Y3AlO6 (Cm), +1.2% biaxial strain in the (001) plane by PBEsol => cell volume per atom 14 A^3/atom
ordered W$_{0.25}$Mo$_{0.75}$Se$_{0.5}$Te$_{1.5}$ (P3m1) by vdW-DF-C09 (remark: doubtful) => CBM effective mass 0.86 m0
Bi$_{5}$Sb$_{3}$Te$_{12}$ (Pm) by PET-OMAD-S (machine-learned potential) => formation enthalpy -0.1 eV atom⁻¹
Ni$_{9}$Fe$_{2}$Mn (P4/mmm) by PBE (remark: doubtful: it includes the strain energy of another functional's geometry) => formation enthalpy -0.1 eV atom⁻¹
AgLiF$_{2}$ (R$\bar{3}$m) by SevenNet-0 (machine-learned potential) => cell volume per atom 13 A^3/atom
InPbLi$_{2}$ (P4/mmm) by PBE (remark: doubtful: the k-mesh, or the interpolation on it, may be too coarse) => average DOS within approximately ±0.2 eV of the Fermi level 0.318 states/eV per atom, average v$_{F}$ 9.094 10⁵ m/s
α-silicon nitride (P31c), (0001) in-plane biaxial strain of -0.8% by PBE0@PBE => computed band gap 7.0 eV; vs measured: unstrained Si3N4 (P31c): optical gap 5.6 eV (powder, diffuse reflectance edge)
ZrCaSi$_{2}$ (Amm2), (001) in-plane biaxial strain of +2% by PBE => DOS at the Fermi level 0.499 states/eV per atom, average v$_{F}$ 3.984 10⁵ m/s
ordered In$_{0.4}$Ga$_{0.2}$Al$_{0.4}$N (R3m) by PBEsol => computed lowest direct bandgap 0.715 eV
Mg$_{2}$PBr (P3m1) by PBE (remark: without LO-TO splitting) => highest-frequency Γ mode without LO–TO splitting 323 cm⁻¹
Nb5MoC3B3 (P3m1), at 5 GPa by r2SCAN => volume strain ε$_{V}$ -1.764 %
Ti$_{2}$BiLuO$_{6}$ (P4/mmm), pressurized to 2 GPa by LDA => average DOS within approximately ±0.2 eV of the Fermi level 0.584 states/eV per atom
GaInO$_{3}$ (R3c), (11$\bar{2}$0) in-plane biaxial strain of -3% by PW91 => CBM effective mass 0.17 m0
ordered PdTe$_{0.5}$Se$_{0.5}$S (P2$_{1}$) by PBE => computed band gap 0.0 eV
InYAg$_{2}$Se$_{4}$ (I$\bar{4}$) by SevenNet-l3i5 (machine-learned potential) => cell volume per atom 30 A^3/atom
AgMnNbO4 (P4122) by PBE+U => unit-cell edge length a 6.611 angstrom, c lattice constant 8.724 angstrom